{"compound": "B3N2As", "space_group": "I-4m2", "system": "+2.25% uniaxial strain along [110]", "method": "PBEsol", "remark": "without LO-TO splitting", "highest Γ-point phonon frequency [1/cm]": 978}
{"compound": "tetragonal Y4RuAg3 intermetallic", "space_group": "#123", "method": "PET-OMat-S (machine-learned potential)", "remark": "without LO-TO splitting", "highest Γ-point phonon frequency [1/cm]": 194}
{"compound": "cubic MgZrCo4 intermetallic", "space_group": "#216", "method": "PET-OMat-S (machine-learned potential)", "remark": "without LO-TO splitting", "highest Γ-point phonon frequency [1/cm]": 317}
{"compound": "monoclinic HgPbSrO2ICl", "space_group": "#8", "method": "PBEsol", "remark": "without LO-TO splitting", "highest Γ-point phonon frequency [1/cm]": 566}
{"compound": "orthorhombic ordered Na2AuP0.5Sb0.5", "space_group": "#38", "method": "r²SCAN", "remark": "without LO-TO splitting", "highest Γ-point phonon frequency [1/cm]": 319}
{"compound": "SrPdSb", "space_group": "P-6m2", "method": "rev-vdW-DF2", "remark": "without LO-TO splitting", "highest Γ-point phonon frequency [1/cm]": 188}
{"compound": "tetragonal Pd4S (palladium sulfide)", "space_group": "#114", "system": "uniaxial strain ∥ [110]: +2%", "method": "PBEsol", "remark": "without LO-TO splitting", "highest Γ-point phonon frequency [1/cm]": 339}
{"compound": "GaAlNP", "space_group": "P3m1", "system": "-2.25% uniaxial strain along [11-20]", "method": "r²SCAN", "remark": "without LO-TO splitting", "highest Γ-point phonon frequency [1/cm]": 734}
{"compound": "tetragonal KMg4SbBi2", "space_group": "#123", "system": "+2.4% [001] uniaxial strain, lateral dimensions fixed", "method": "HSE06", "remark": "without LO-TO splitting", "highest Γ-point phonon frequency [1/cm]": 267}
{"compound": "trigonal ordered HgGaS1.5Te0.5", "space_group": "#156", "system": "pressure: 1 GPa", "method": "LDA", "remark": "without LO-TO splitting", "highest Γ-point phonon frequency [1/cm]": 258}
{"compound": "tetragonal Ta8Al intermetallic", "space_group": "#139", "method": "PBEsol", "remark": "without LO-TO splitting", "highest Γ-point phonon frequency [1/cm]": 300}
{"compound": "orthorhombic NbVMo4 intermetallic", "space_group": "#65", "method": "HSE06", "remark": "without LO-TO splitting", "highest Γ-point phonon frequency [1/cm]": 291}
{"compound": "BaCaS2", "space_group": "R-3m", "method": "r²SCAN", "remark": "without LO-TO splitting", "highest Γ-point phonon frequency [1/cm]": 250}
{"compound": "tetragonal ordered SnSe0.8Te0.2", "space_group": "#139", "method": "PBEsol", "remark": "without LO-TO splitting", "highest Γ-point phonon frequency [1/cm]": 138}
{"compound": "CaLa2Te3", "space_group": "P-3m1", "method": "SevenNet-l3i5 (machine-learned potential)", "remark": "without LO-TO splitting", "highest Γ-point phonon frequency [1/cm]": 132}
{"compound": "orthorhombic VSi2 (vanadium silicide)", "space_group": "#70", "method": "HSE06", "remark": "without LO-TO splitting", "highest Γ-point phonon frequency [1/cm]": 508}
{"compound": "trigonal InAlWO6 (indium aluminum tungsten oxide)", "space_group": "#163", "system": "under biaxial strain of +3% in the (0001) plane, other dimensions fixed", "method": "r²SCAN", "remark": "without LO-TO splitting", "highest Γ-point phonon frequency [1/cm]": 783}
{"compound": "Ra2YMoO6", "space_group": "Fm-3m", "system": "+0.75% biaxial strain in the (001) plane", "method": "r²SCAN", "remark": "without LO-TO splitting", "highest Γ-point phonon frequency [1/cm]": 740}
{"compound": "PdNiAgIn2", "space_group": "P3m1", "method": "PBEsol", "remark": "without LO-TO splitting", "highest Γ-point phonon frequency [1/cm]": 228}
{"compound": "trigonal FeCo4Pd intermetallic", "space_group": "#156", "system": "cell parameters taken from FeCo4Ni", "method": "SevenNet-l3i5 (machine-learned potential)", "remark": "without LO-TO splitting", "highest Γ-point phonon frequency [1/cm]": 442}
{"compound": "B19 TiPt", "space_group": "Pmma", "method": "PET-OMat-S (machine-learned potential)", "remark": "without LO-TO splitting", "highest Γ-point phonon frequency [1/cm]": 237}
{"compound": "orthorhombic HgTa2O6 (mercury tantalum oxide)", "space_group": "#44", "method": "MACE-MPA-0 (machine-learned potential)", "remark": "without LO-TO splitting", "highest Γ-point phonon frequency [1/cm]": 876}
{"compound": "B35 FeGe", "system": "under biaxial strain of +3% in the (10-10) plane, other dimensions fixed", "method": "MACE-MPA-0 (machine-learned potential)", "remark": "without LO-TO splitting", "highest Γ-point phonon frequency [1/cm]": 281, "expt.": "unstrained FeGe (cubic B20, P213): highest zone-centre phonon = 290 cm⁻¹ (single crystal, far-infrared reflectivity)"}
{"compound": "rhombohedral Ga4HgP4Te", "space_group": "#160", "system": "cell parameters taken from HgGa4P4Se", "method": "r²SCAN", "remark": "without LO-TO splitting", "highest Γ-point phonon frequency [1/cm]": 389}
{"compound": "orthorhombic Al3PAsSb", "space_group": "#21", "method": "PBEsol", "remark": "without LO-TO splitting", "highest Γ-point phonon frequency [1/cm]": 402}
{"compound": "cubic SrAlF6 (strontium aluminum fluoride)", "space_group": "#225", "system": "ε_biax = +2.4% in the (001) plane", "method": "r²SCAN", "remark": "without LO-TO splitting", "highest Γ-point phonon frequency [1/cm]": 608}
{"compound": "rhombohedral GaSiP", "space_group": "#160", "method": "PBEsol", "remark": "without LO-TO splitting", "highest Γ-point phonon frequency [1/cm]": 501}
{"compound": "InGa3P2Sb2", "space_group": "P3m1", "system": "-1.5% biaxial strain in the (0001) plane", "method": "PBEsol", "remark": "without LO-TO splitting", "highest Γ-point phonon frequency [1/cm]": 350}
{"compound": "tetragonal MnCr2CuN (manganese chromium copper nitride)", "space_group": "#123", "method": "r²SCAN", "remark": "without LO-TO splitting", "highest Γ-point phonon frequency [1/cm]": 605}
{"compound": "trigonal SnHf2S5Se", "space_group": "#156", "method": "rVV10", "remark": "without LO-TO splitting", "highest Γ-point phonon frequency [1/cm]": 334}
{"compound": "cubic NbCu5 intermetallic", "space_group": "#216", "system": "pressure: 6 GPa", "method": "PET-OMat-S (machine-learned potential)", "remark": "without LO-TO splitting", "highest Γ-point phonon frequency [1/cm]": 406}
{"compound": "Zr2S", "space_group": "P63/mmc", "system": "-1.5% uniaxial strain along [0001]", "method": "HSE06", "remark": "without LO-TO splitting", "highest Γ-point phonon frequency [1/cm]": 339}